Crystal, Space group, System, Method, Remark, Result, experiment
Ba₂GeZn, R3m, -, PET-OMat-S (machine-learned potential), -, frequency of the lowest Γ-point optical mode (negative values denote imaginary frequencies) 46.61 1/cm, -
KORb₅STe, P4mm, -, r2SCAN meta-GGA, doubtful, hole effective mass (harmonic mean over directions) 2.534 m_e, -
I₄PbTl₂, C2/m, -, r2SCAN meta-GGA, -, V/N 43.5 Å³ per atom, -
CsRbMg2Sb2, P4mm, -, DFT (PBEsol), -, V/N 34.4 Å³ per atom, -
HfMg₂N₄Ta, P2/m, -, DFT (PBEsol), -, frequency of the lowest Γ-point optical mode (negative values denote imaginary frequencies) 112.4 1/cm, -
ordered Ga₀.₇₅Al₀.₂₅P, P4̄m2, under biaxial strain of +1.5% in the (001) plane, DFT-LDA, -, "calculated direct gap Eg,dir 1.334 eV", -
ordered Rb₀.₅K₀.₅O, C2/c, +1.5% axial strain in the [001] direction, r2SCAN meta-GGA, -, V/N 20.6 Å³ per atom, -
Zn2GeSiBiSb3, P1, -, DFT-LDA, -, DOS near EF (about ±0.2 eV) 0.019 states/eV per atom, -
C₂Hf₃N₂Nb, P4/mmm, -, r2SCAN meta-GGA, -, V/N 11.8 Å³ per atom, -
C₃Cr₂Ta₂, C2/m, -, SevenNet-l3i5 (machine-learned potential), without LO-TO splitting, highest phonon wavenumber at q = 0 (without LO–TO splitting) 696 1/cm, -
HfO2, Pca21, -1% uniaxial strain along [010], HSE06 hybrid DFT, -, calculated band gap 6.07 eV, "unstrained HfO2 (monoclinic, P21/c): band gap 5.31 eV (powder, 300 K, diffuse reflectance)"
Y3Sc2InN6, P3m1, -, revPBE0, -, "calculated direct gap Eg,dir 2.737 eV", -
CaNiSi2, R3m, -, HSE06 hybrid DFT, -, DOS near EF (about ±0.2 eV) 0.223 states/eV per atom; average Fermi velocity 6.731 10⁵ m/s, -
NbTaV₃, Cm, -, DFT (PBEsol), -, frequency of the lowest Γ-point optical mode (negative values denote imaginary frequencies) 135.3 1/cm, -
wurtzite aluminum arsenide, P6₃mc, -2.4% axial strain in the [0001] direction, PET-MAD-S 1.6 (machine-learned potential), -, "total energy per atom referenced to zero strain 5.903 meV/atom; σ (uniaxial, tension positive) -3.411 GPa", -
Br₃Cl₃CsIn₂Y, P1, -, HSE06 hybrid DFT, -, calculated band gap 4.22 eV, -